First-principles data

MACE-MPA-0 (machine-learned potential) run on cubic palladium diselenide finished: atomic volume = 20.4 Å3/atom [measured: PdSe2 (Pbca): volume 21.20 Å³/atom (diffraction)]
PBEsol run on SrAuZn₂Sn in I4mm, no. 107 finished: atomic volume = 22.1 Å3/atom